Computed values

DFT-HSE06 run on intermetallic Au₅Ag₆Zn (No. 71) finished: electronic DOS in a window of about ±0.4 eV centered on the Fermi energy = 0.232 states/eV per atom
HISS run on Au₄GeBi₂ (No. 11), neutral Au on the Bi site (AuBi) (next to 6 Au and 1 Ge), 28-atom cell finished: electronic DOS in a window of about ±0.4 eV centered on the Fermi energy = 0.326 states/eV per atom
DFT-r2SCAN run on FeCo2PtNi4 (P4mm), neutral Pt-on-Co antisite, 32-atom cell finished: electronic DOS in a window of about ±0.4 eV centered on the Fermi energy = 0.804 states/eV per atom, spin polarization near EF = -62.68 %, total magnetization of the cell = 38.46 Bohr magnetons, largest atomic spin magnetic moment = 3.106 Bohr magnetons
rVV10 run on intermetallic HfTaWSn (No. 6) finished: electronic DOS in a window of about ±0.4 eV centered on the Fermi energy = 0.596 states/eV per atom
DFT-HSE06 run on Ni7GeSb2P2 (I4/mmm), As substituting for Ge, 1 in 4 finished: electronic DOS in a window of about ±0.4 eV centered on the Fermi energy = 0.334 states/eV per atom
WC run on Hf₂PtSi₃ (hafnium platinum silicide) (No. 69) finished: electronic DOS in a window of about ±0.4 eV centered on the Fermi energy = 0.321 states/eV per atom
r2SCAN+D3(BJ)-ATM run on intermetallic TiPd₆Bi (No. 123), neutral Ti on the Bi site (TiBi), 32-atom cell finished: electronic DOS in a window of about ±0.4 eV centered on the Fermi energy = 0.431 states/eV per atom
SCAN+rVV10 run on ordered Hf₀.₂₅Zr₀.₇₅Se₁.₅Te₀.₅ (No. 156), S at the Se position (SSe) (site 2 of 6), 1 in 24 finished: electronic DOS in a window of about ±0.4 eV centered on the Fermi energy = 0.170 states/eV per atom
DFT-PBEsol run on intermetallic TiCrAl₆ (No. 123) finished: electronic DOS in a window of about ±0.4 eV centered on the Fermi energy = 0.486 states/eV per atom, spin polarization near EF = 5.96 %, largest atomic spin magnetic moment = 1.700 Bohr magnetons
DFT-PBEsol run on Hf₄GaC₂Se (No. 187) finished: electronic DOS in a window of about ±0.4 eV centered on the Fermi energy = 0.248 states/eV per atom
MS-PBEl run on intermetallic BaNi₃Ga₂ (No. 2) finished: electronic DOS in a window of about ±0.4 eV centered on the Fermi energy = 0.666 states/eV per atom
DFT-PBEsol run on MgCrFe₂B₄ (magnesium chromium iron boride) (No. 47), N at the B position (NB) (3-fold site), 1 in 16 finished: electronic DOS in a window of about ±0.4 eV centered on the Fermi energy = 0.567 states/eV per atom, spin polarization near EF = -7.07 %, total magnetization of the cell = 8.823 Bohr magnetons, largest atomic spin magnetic moment = 1.289 Bohr magnetons
rSCAN run on intermetallic Mg₂Zr₃Pd₃ (No. 193), neutral Pd vacancy (VPd), 32-atom cell finished: electronic DOS in a window of about ±0.4 eV centered on the Fermi energy = 0.787 states/eV per atom
DFT-PBEsol run on intermetallic CoPtNi₂ (No. 99), Al at the Pt position (AlPt), 1 in 8 finished: electronic DOS in a window of about ±0.4 eV centered on the Fermi energy = 1.283 states/eV per atom, spin polarization near EF = -54.58 %, total magnetization of the cell = 25.19 Bohr magnetons, largest atomic spin magnetic moment = 1.774 Bohr magnetons
DFT-PBEsol run on intermetallic Y₆RuIn₂ (No. 189), neutral In on the Y site (InY) (13-fold site), 54-atom cell finished: electronic DOS in a window of about ±0.4 eV centered on the Fermi energy = 1.141 states/eV per atom
DFT-PBEsol run on Cu₃Mo₂O₉ (copper molybdenum oxide) (No. 2) (remark: doubtful: the cells may be in different spin or electronic states, so their differences needn't come from the stated change) finished: electronic DOS in a window of about ±0.4 eV centered on the Fermi energy = 0.227 states/eV per atom, spin polarization near EF = -10.42 %, largest atomic spin magnetic moment = 0.502 Bohr magnetons [expt.: Cu3Mo2O9 (monoclinic P2_1/m, P21/m): ordered moment = 0.69 μB (for Cu, 1.6 K, neutron powder diffraction)]
DFT (LDA) run on Ba₂As (barium arsenide) (No. 225) finished: electronic DOS in a window of about ±0.4 eV centered on the Fermi energy = 0.808 states/eV per atom
vdW-DF3-opt2 run on Ta6Nb5 (C2/m) finished: electronic DOS in a window of about ±0.4 eV centered on the Fermi energy = 1.374 states/eV per atom
DFT-PBEsol run on intermetallic NiAl₄ (No. 139), neutral Ni on the Al site (NiAl) (13-fold site), 45-atom cell finished: electronic DOS in a window of about ±0.4 eV centered on the Fermi energy = 0.391 states/eV per atom
MVS run on Ti2Co3Ni (R-3m), Sc substituting for Ti, 1 in 8 (remark: doubtful: the cells may be in different spin or electronic states, so their differences needn't come from the stated change) finished: electronic DOS in a window of about ±0.4 eV centered on the Fermi energy = 1.078 states/eV per atom
DFT-r2SCAN run on intermetallic Sc₄CuAuAg₆ (No. 107) finished: electronic DOS in a window of about ±0.4 eV centered on the Fermi energy = 0.356 states/eV per atom, mixing energy relative to Sc₂AuAg₃ and Sc₂CuAg₃ in the P4mm structure = 1.719 meV/atom
rMS-RPBEl run on intermetallic HfPtZn (No. 189) finished: electronic DOS in a window of about ±0.4 eV centered on the Fermi energy = 0.572 states/eV per atom
DFT-HSE06 run on intermetallic La₃Cu₄Zn₇ (No. 12), neutral Zn on the Cu site (ZnCu) (5-fold site), 28-atom cell finished: electronic DOS in a window of about ±0.4 eV centered on the Fermi energy = 0.437 states/eV per atom
DFT-PBEsol run on intermetallic Pt₉Sn₂Bi (No. 123), neutral Sn vacancy (VSn), 24-atom cell finished: electronic DOS in a window of about ±0.4 eV centered on the Fermi energy = 0.551 states/eV per atom
DFT-r2SCAN run on intermetallic Y₃Ir₂Pd (No. 12) finished: electronic DOS in a window of about ±0.4 eV centered on the Fermi energy = 0.420 states/eV per atom
DFT (LDA) run on intermetallic Sr₂Ag₅Al₃ (No. 21) finished: electronic DOS in a window of about ±0.4 eV centered on the Fermi energy = 0.361 states/eV per atom
HSEsol run on intermetallic CaAu₂ (No. 74), neutral H interstitial defect (Hᵢ), 24-atom cell finished: electronic DOS in a window of about ±0.4 eV centered on the Fermi energy = 0.276 states/eV per atom
DFT-PBEsol run on YNbSi (yttrium niobium silicide) (No. 129), Sc at the Nb position (ScNb), 1 in 8 finished: electronic DOS in a window of about ±0.4 eV centered on the Fermi energy = 0.827 states/eV per atom
SOGGA run on intermetallic RuPt₂NiAl₄ (No. 139), neutral Ni on the Ru site (NiRu), 32-atom cell finished: electronic DOS in a window of about ±0.4 eV centered on the Fermi energy = 0.388 states/eV per atom
vdW-DF-C09 run on Sr7Ca3 (C2/m), Sc substituting for Sr (site 3 of 4), 14.3% Sc finished: electronic DOS in a window of about ±0.4 eV centered on the Fermi energy = 1.409 states/eV per atom
DFT-HSE06 run on Zr₆AlC₄ (zirconium aluminum carbide) (No. 11) finished: electronic DOS in a window of about ±0.4 eV centered on the Fermi energy = 0.284 states/eV per atom
DFT-HSE06 run on MgLaPtGe2 (I-4m2), neutral La vacancy, 25-atom cell finished: electronic DOS in a window of about ±0.4 eV centered on the Fermi energy = 0.247 states/eV per atom